{"formula": "alpha2-trititanium aluminide", "case": "(11-20)-plane biaxial strain: +0.5%", "xc": "HSE06", "atomic volume [Å³/atom]": 16.5, "expt.": "unstrained Ti3Al (P63/mmc): volume = 16.72 Å³/atom (300 K, diffraction)"}
{"formula": "Au1 Cd1 Ge2 Sr1", "sg": "I-4m2", "xc": "MACE-MPA-0 (machine-learned potential)", "atomic volume [Å³/atom]": 22.8}
{"formula": "full-Heusler ScCo2Sn", "xc": "r2SCAN", "atomic volume [Å³/atom]": 14.7, "expt.": "volume = 14.81 Å³/atom (diffraction)"}
{"formula": "Ge1 Re8", "sg": "I4/mmm", "xc": "HSE06", "atomic volume [Å³/atom]": 14.7}
{"formula": "Magnéli phase Ti9O17", "case": "(010)-plane biaxial strain: -2%", "xc": "PET-OMat-S (machine-learned potential)", "atomic volume [Å³/atom]": 10.5, "expt.": "unstrained Ti9O17 (P-1): volume = 10.45 Å³/atom (diffraction)"}
{"formula": "ordered Cs0.4Na0.2Li0.4Br", "sg": "P1", "case": "-3% uniaxial deformation along [100]", "xc": "PBEsol", "atomic volume [Å³/atom]": 32.2}
{"formula": "ordered Sn0.2Ge0.8S0.4Te0.6", "sg": "I4mm", "xc": "r2SCAN", "atomic volume [Å³/atom]": 26.2}
{"formula": "Ag1 Sb2 Te4", "sg": "R-3m", "xc": "SCAN+rVV10", "atomic volume [Å³/atom]": 29.1}
{"formula": "Sc6Ru3Au2", "sg": "Immm", "xc": "PET-OMat-S (machine-learned potential)", "atomic volume [Å³/atom]": 18.8}
{"formula": "N2 S1 Te2 Y4", "sg": "C2/m", "case": "-0.8% uniaxial deformation along [001]", "xc": "PET-MAD-S 1.6 (machine-learned potential)", "atomic volume [Å³/atom]": 24.1}
{"formula": "C6HF2N3O6", "sg": "C2", "xc": "r2SCAN+D3(BJ)", "atomic volume [Å³/atom]": 12.4}
{"formula": "neon", "sg": "Fm-3m", "xc": "r2SCAN+D3(BJ)-ATM+SOC", "atomic volume [Å³/atom]": 17.3}
{"formula": "ordered Nb0.5Ta0.5Co5", "sg": "P312", "case": "external pressure of 1.5 GPa", "xc": "PBEsol", "atomic volume [Å³/atom]": 11.2}
{"formula": "strontium zirconium selenide", "sg": "Pnma", "case": "-0.5% uniaxial deformation along [001]", "xc": "MACE-MPA-0 (machine-learned potential)", "atomic volume [Å³/atom]": 26.5}
{"formula": "TiMoReS6", "sg": "P3m1", "xc": "r2SCAN+rVV10", "atomic volume [Å³/atom]": 18.2}
{"formula": "Si2AsP", "sg": "Amm2", "xc": "PET-MAD-S 1.6 (machine-learned potential)", "atomic volume [Å³/atom]": 17.1}
{"formula": "N4 Nb2 Ta1 V1", "sg": "Pmm2", "xc": "WC", "atomic volume [Å³/atom]": 10.2}
{"formula": "tin monocarbide", "sg": "P6_3mc", "xc": "r2SCAN", "atomic volume [Å³/atom]": 16.1}
{"formula": "C1 Fe1 Mn2 Zn1", "sg": "P4/mmm", "xc": "PET-OMat-S (machine-learned potential)", "atomic volume [Å³/atom]": 11.1}
{"formula": "W2PtAl3", "sg": "R-3m", "xc": "EAM (force field)", "remark": "doubtful: it relaxed to a cell whose proportions differ from the given one's by over 8%", "atomic volume [Å³/atom]": 16.0}
{"formula": "C3H5NS2", "sg": "P-1", "case": "external pressure of 1.5 GPa", "xc": "r2SCAN+D3(BJ)", "atomic volume [Å³/atom]": 10.0, "expt.": "C3H5NS2 (P-1) at ambient pressure: volume = 11.34 Å³/atom (120 K, diffraction)"}
{"formula": "MgSnS2", "sg": "P4/mmm", "xc": "MACE-MPA-0 (machine-learned potential)", "atomic volume [Å³/atom]": 21.9}
{"formula": "Ni5Cu7", "sg": "P3m1", "xc": "PBEsol", "atomic volume [Å³/atom]": 10.9}
{"formula": "Ba1 Pt2 Si1", "sg": "P6_3/mmc", "xc": "MACE-MPA-0 (machine-learned potential)", "atomic volume [Å³/atom]": 22.9}